DFT results

Q: What does r²SCAN give for Mg<sub>2</sub>YCP in P4mm (remark: doubtful: the gap is so narrow that the bands may be crossed or inverted)?
A: The theoretical band gap is 0.05 eV.

Q: What does HSE06@PBE give for a sheet of GeBi2Te4?
A: The theoretical band gap is 0.84 eV.

Q: What does GGA-PBEsol give for Li<sub>2</sub>BiNbO<sub>6</sub> in R3 (-1.5% equibiaxial strain in (0001))?
A: The volume is 10.8 Å³ per atom.

Task: estimate the r²SCAN result for ZrN in P6<sub>3</sub>/mmc (-3% equibiaxial strain in (0001)) (remark: doubtful).
Answer: mean Fermi velocity 4.954 10⁵ m/s

Task: estimate the WC result for Mn<sub>3</sub>NiZn<sub>4</sub> in Cmmm.
Answer: net moment 1.14 μB per atom

Q: What does GGA-PBE give for La<sub>2</sub>Ag<sub>3</sub>Pd<sub>3</sub>Al<sub>4</sub> in Amm2?
A: The density of states within about 0.4 eV of the Fermi level is 0.539 states/eV per atom.

Q: What does GGA-PBEsol give for Cs<sub>2</sub>CdS<sub>2</sub>O<sub>6</sub> in R-3m (3 GPa)?
A: The change in volume is -6.794 %.

Task: estimate the PBE+D3(BJ) result for Mo₃ReS₇Se in P3m1 (+1% isotropic strain within the (0001) plane).
Answer: largest spin moment on one atom 0.423 μB, energy relative to the unstrained cell 1.737 meV/atom and mean in-plane stress, positive in tension 1.968 GPa

Task: estimate the PW91 result for Pt<sub>2</sub>Si in I4/mmm (remark: doubtful: it includes the strain energy of another functional's geometry).
Answer: energy of formation -0.70 eV per atom
In the lab, it shows a formation enthalpy of -213.4 kJ/mol.

Task: estimate the r²SCAN result for NiFe in P-6m2.
Answer: volume 11.1 Å³ per atom
Experimentally, NiFe (P4/mmm) has a volume of 11.49 Å³/atom (diffraction).

Task: estimate the GGA-PBE result for rhombohedral Sb in R-3m (-2.25% (10-10) biaxial strain, out-of-plane dimension fixed) (remark: doubtful: the k-mesh, or the interpolation on it, may be too coarse).
Answer: density of states within about 0.2 eV of the Fermi level 0.111 states/eV per atom

Task: estimate the Stillinger-Weber (force field) result for Zn<sub>3</sub>SSe<sub>2</sub> in P3m1.
Answer: volume 21.9 Å³ per atom

Task: estimate the AM05 result for B19 TiPd in Pmma.
Answer: density of states within about 0.2 eV of the Fermi level 1.187 states/eV per atom, mean Fermi velocity 2.896 10⁵ m/s and energy relative to the CsCl type structure -94.21 meV/atom

Q: What does GGA-PBE give for a 2D sheet of GaAsP<sub>2</sub> (-0.75% uniaxial strain along the shortest lattice vector)?
A: The energy relative to the unstrained cell is 0.488 meV/atom and the uniaxial stress, positive in tension is -0.585 N/m.

Task: estimate the GW (G0W0 from PBE) result for half-Heusler TiCoAs (2.5 GPa).
Answer: theoretical band gap 1.54 eV

Q: What does PBE+U give for GdCo<sub>9</sub>Si<sub>4</sub> in I4/mcm?
A: The volume is 12.2 Å³ per atom.

Q: What does MACE-MPA-0 (machine-learned potential) give for W<sub>4</sub>FeNiB<sub>4</sub> in C2/m?
A: The bulk modulus is 369 GPa.

Task: estimate the PET-MAD-S 1.6 (machine-learned potential) result for Hf<sub>4</sub>S<sub>5</sub>TeSe<sub>2</sub> in Cm.
Answer: volume 24.7 Å³ per atom

Task: estimate the GGA-PBEsol result for Zr<sub>5</sub>C<sub>2</sub>N<sub>3</sub> in C2/m (-0.75% [100] uniaxial strain).
Answer: volume 12.1 Å³ per atom

Task: estimate the HSEsol result for ScAl<sub>2</sub>N<sub>3</sub> in P6<sub>3</sub>mc (+2.25% [1-100]/[11-20] shear strain).
Answer: theoretical smallest direct gap 4.496 eV

Task: estimate the GGA-PBEsol result for HfTi3C2N2 in Pmm2 (-1.5% uniaxial strain along [010]).
Answer: density of states within about 0.2 eV of the Fermi level 0.264 states/eV per atom, energy relative to the unstrained cell 4.511 meV/atom and uniaxial stress, positive in tension -9.382 GPa

Task: estimate the GGA-PBE result for PbCdSeTe in R3m (8 GPa).
Answer: volume 25.8 Å³ per atom

Q: What does GW (G0W0 from PBE) give for NaNbO3 in R3m?
A: The theoretical smallest direct gap is 4.745 eV.
As measured, NaNbO3 (Pbcm) has a smallest direct gap of 4.45 eV (295 K, spectroscopic ellipsometry).

Task: estimate the HSE result for cubic K<sub>3</sub>Bi.
Answer: theoretical band gap 0.74 eV